Simulation summary

[r²SCAN+D3(BJ)] Te2As2Se (space group R-3m), sheet, 3 layers: cleavage energy = 0.36 J/m2
[mTASK] ThIrBi (space group F-43m), (110) surface, 7.2 Å film: work function = 2.93 eV
[PET-OMAD-S (machine-learned potential)] TiRu6Si5 (space group C2/m), neutral missing Si atom (site 1 of 3), 36-atom cell, from the pure elements: defect formation energy = 2.12 eV
[AM05] Ni5GaSe8 (space group I-4m2), P replacing Se (next to 1 Ga and 3 Ni), 1 in 16: density of states within about 0.4 eV of the Fermi level = 0.629 states/eV per atom
[PET-OMat-S (machine-learned potential)] BaPdTe (space group I41md) (remark: without LO-TO splitting): top optical phonon = 141 cm-1
[PBEsol] In3Al2N3P2(010) surface (space group Cm), 3.6 Å film: ionization energy = 5.57 eV
[HSE06] TiRh2Ni (space group P4/mmm): density of states within about 0.4 eV of the Fermi level = 0.607 states/eV per atom
[r2SCAN] Ba2WO5 (space group Pnma), Fe replacing W, 1 in 4: lattice constant a = 7.391 Å, lattice constant b = 5.697 Å, lattice constant c = 11.50 Å, mean distance from the doped site to its 6 nearest neighbours = 1.873 Å, change in volume per atom = -1.399 %
[HSE06] NbV2C2 (space group R-3m), (11-20) surface, 10.5 Å film (remark: doubtful: it includes the strain energy of another functional's geometry): surface energy = 3.39 J/m2
[PET-OMat-S+D3(BJ) (machine-learned potential)] Hf3Zr2SSe9 (space group Cm): bulk modulus = 40 GPa
[MS0] Au8Ag(110) surface (space group I4/mmm), 12.2 Å film: calculated band gap = 0.00 eV
[r2SCAN] Pt3Al (space group Pm-3m): energy of formation = -0.72 eV/atom; vs measured: Pt3Al (P4/mbm): formation enthalpy = -280 kJ/mol (quoted from the de Boer 1988 and Pretorius 1991 compilations)
[PBEsol] Al3B4N7 (space group R3m), C replacing N (site 5 of 7), 4.76% C: net spin moment of the cell = 0.999 μB, largest spin moment on one atom = 0.231 μB
[r2SCAN] HfFe4Ni (space group F-43m): density of states within about 0.4 eV of the Fermi level = 0.774 states/eV per atom, spin polarisation near the Fermi level = -56.37 %, shear modulus (Hill average) = 80.12 GPa, Young's modulus (Hill average) = 206.2 GPa, elastic constant C11 = 246.7 GPa, elastic constant C12 = 118.8 GPa
[PBEsol] thallium chloroplatinate(111) surface (space group Fm-3m), 5.6 Å film: electron affinity = 4.89 eV
[HSE06] IrPtNi4Al6 (space group P1), Ge replacing Al (site 4 of 6), 1 in 18: substitution energy = 1.52 eV
[optB88-vdW] BaScAs (space group P4/nmm), Sb replacing As, 1 in 8 (remark: doubtful: it includes the strain energy of another functional's geometry): substitution energy = 0.66 eV
[r2SCAN] AgHg2BSe4 (space group I-4), Mg replacing Ag, 1 in 4 (remark: doubtful): substitution energy = -1.80 eV
[r²SCAN+rVV10] Rb3CrH6 (space group Fm-3m): largest spin moment on one atom = 2.328 μB
[vdW-DF2] Co2AlSi2 (space group P-3m1), Pt replacing Co, 1 in 12: density of states within about 0.4 eV of the Fermi level = 0.341 states/eV per atom
[HSE06] IrRh4 (space group I4/m), (110) surface, 8.5 Å film: density of states within about 0.2 eV of the Fermi level = 1.017 states/eV per atom
[vdW-DF3-opt2] YPdZn(10-10) surface (space group P-62m), 18.7 Å film: work function = 3.47 eV
[PET-OMat-S (machine-learned potential)] La2Ni3Zn5 (space group P-4m2), neutral Ni self-interstitial, 30-atom cell, from the pure elements: defect formation energy = 0.25 eV
[WC] Cs3H2F(110) surface (space group I4/mmm), 9.2 Å film (remark: doubtful: it includes the strain energy of another functional's geometry): surface energy = 0.10 J/m2
[PBEsol] phenacite-type zinc orthogermanate: mean electron mass = 0.27 m_e
[r2SCAN] RhPtNiAl3 (space group P4mm): lattice constant a = 2.940 Å, lattice constant c = 9.111 Å
[v2-sregTM] MgSc3In2, (10-10) thin film, about 9 Å thick ({211} on the underlying cubic axes): work function = 3.73 eV
[PBEsol] SnGe4SSe4 (space group Cm), neutral Se self-interstitial, 30-atom cell: calculated gap between filled and empty levels = 0.119 eV
[r2SCAN] Zr4Zn2In5 (space group P2/m), neutral missing Zr atom (13-fold site), 33-atom cell: mean outward shift of the defect site's first shell of neighbours = -0.031 Å, largest shift of a host atom = 0.108 Å
[HSE06] Ga3As2Sb (space group R3), neutral missing Ga atom (site 1 of 4), 24-atom cell (remark: doubtful: the moment doesn't fit the electron count, so bands are partly filled on this k-mesh): calculated gap between filled and empty levels = 0.000 eV, net spin moment of the cell = 0.750 μB, largest spin moment on one atom = 0.111 μB
[HSE06] calcium difluoride (space group Fm-3m): calculated smallest direct gap = 9.616 eV; vs measured: smallest direct gap = 12.1 eV (far-UV reflectance)
[HSE06] B1 scandium monoselenide(110) surface, 3.8 Å film: calculated band gap = 0.00 eV